[DFT (LDA)] TiNiSi in F-43m (remark: doubtful: it includes the strain energy of another functional's geometry): E_form = -0.85 eV per atom
[DFT-PBEsol] SrRh2 in Fd-3m: average DOS within approximately ±0.2 eV of the Fermi level = 1.130 states/eV per atom, free-carrier plasma energy averaged over all directions = 4.199 eV, direction-averaged ρλ = 9.539 10⁻¹⁶ Ω m²
[DFT-PBEsol] ordered Sc0.5In0.5N in P4/mmm: orientationally averaged effective hole mass (harmonic average) = 0.506 m0, Voigt–Reuss–Hill shear modulus = 121.1 GPa, Young's modulus E in the Hill approximation = 301.0 GPa, c11 = 383.8 GPa, c12 = 82.51 GPa
[PET-OMat-S+D3(BJ) (machine-learned potential)] delafossite cuprous aluminate in R-3m, at 12 GPa: volume per atom = 9.3 A^3/atom; vs measured: CuAlO2 (R-3m) at ambient pressure: volume 10.04 Å³/atom (diffraction)
[DFT-PBEsol] Li2AuSn intermetallic in F-43m, at 4 GPa: average DOS within approximately ±0.2 eV of the Fermi level = 0.237 states/eV per atom, ⟨v_F⟩ = 10.95 10⁵ m/s, Voigt–Reuss–Hill shear modulus = 31.38 GPa, Young's modulus E in the Hill approximation = 83.87 GPa, c11 = 101.0 GPa, c12 = 77.74 GPa
[PBEsol+D3(BJ)] potassium lanthanum sulfide in R-3m, +4.5% biaxial strain in the (0001) plane: volume per atom = 28.0 A^3/atom; vs measured: unstrained KLaS2 (R-3m): volume 28.79 Å³/atom (300 K, diffraction)
[LDA+SOC] Ni2Ga3 intermetallic in P-3m1: average DOS within approximately ±0.2 eV of the Fermi level = 0.275 states/eV per atom
[PET-OMAD-S (machine-learned potential)] wurtzite zinc(II) selenide: Voigt–Reuss–Hill shear modulus = 29.04 GPa, Young's modulus E in the Hill approximation = 75.70 GPa, c11 = 106.1 GPa, c12 = 49.11 GPa, c13 = 36.73 GPa, c33 = 120.3 GPa; vs measured: ZnSe (F-43m): shear modulus 29.1 GPa, Young's modulus 69 GPa
[DFT (LDA)] ordered In0.25Al0.75P in P-4m2: volume per atom = 21.1 A^3/atom
[HSE03] half-Heusler LuPdSb: theoretical lowest direct band-gap energy E_dir = 1.200 eV
[PET-OMAD-S (machine-learned potential)] lanthanum silver antimonide (LaAgSb2) in P4/nmm: Voigt–Reuss–Hill shear modulus = 28.71 GPa, Young's modulus E in the Hill approximation = 75.29 GPa, c11 = 108.9 GPa, c12 = 58.18 GPa, c13 = 44.68 GPa, c33 = 90.93 GPa
[MEAM (force field)] Cu3Au-type PtCu3, at 6 GPa: volume per atom = 12.3 A^3/atom
[DFT-PBE] RuRh intermetallic in R-3m: theoretical band-gap energy = 0.00 eV
[DFT-PBEsol] zinc-blende ZnO: κ_l,avg (300 K) = 53.51 W/(m·K), direction-averaged lattice contribution to the thermal conductivity at room temperature with every element isotopically pure = 60.03 W/(m·K); vs measured: ZnO (P63mc): thermal conductivity 60 W/(m K) (ceramic, 298 K, 0.5% porosity)
[HSE06@PBE] barium carbonate in R3m, +4.5% uniaxial strain along [0001]: theoretical lowest direct band-gap energy E_dir = 6.453 eV
[DFT (LDA)] ordered Zr0.5Ti0.5N in P-6m2: volume per atom = 10.4 A^3/atom
[DFT-PBEsol] ordered In0.5Ga0.5As in P-4m2, on the lattice of InGaP2: ⟨d_NN⟩ = 2.417 angstrom, average distance from the As site to its 4 nearest neighbors = 2.452 angstrom
[PET-OMAD-S (machine-learned potential)] B32 lithium aluminide: longitudinal wave speed c_L in a polycrystal = 7.096 km s⁻¹, transverse acoustic velocity v_T in polycrystalline form = 4.248 km s⁻¹, elastic Debye temperature θ_D = 558.2 K
[GFN1-xTB (tight binding)] 3C-silicon carbide, +5.4% shear strain between [001] and [110]: theoretical band-gap energy = 1.73 eV; vs measured: unstrained SiC (β, sphalerite, F-43m): band gap 2.3 eV (298 K)
[MACE-MPA-0 (machine-learned potential)] calcium tin germanide (CaSn2Ge2) in P-3m1: c11 = 43.60 GPa, c12 = 50.84 GPa, c13 = 26.76 GPa, c33 = 50.95 GPa, c44 = 19.50 GPa
[MEAM (force field)] rock-salt TiC in Fm-3m, -0.8% biaxial strain in the (110) plane: volume per atom = 10.7 A^3/atom; vs measured: unstrained TiC (Fm-3m): volume 10.13 Å³/atom (diffraction)
[WC] VN in P-62m: average DOS within approximately ±0.2 eV of the Fermi level = 0.278 states/eV per atom
[DFT-PBEsol] 2H-germanium carbide, +1% biaxial strain in the (0001) plane: volume per atom = 12.2 A^3/atom
[SCC-DFTB (tight binding)] 3C-elemental silver, at 4.5 GPa: theoretical band-gap energy = 0.00 eV; vs measured: Ag (Fm-3m) at ambient pressure: band gap 0 eV (a metal, no gap)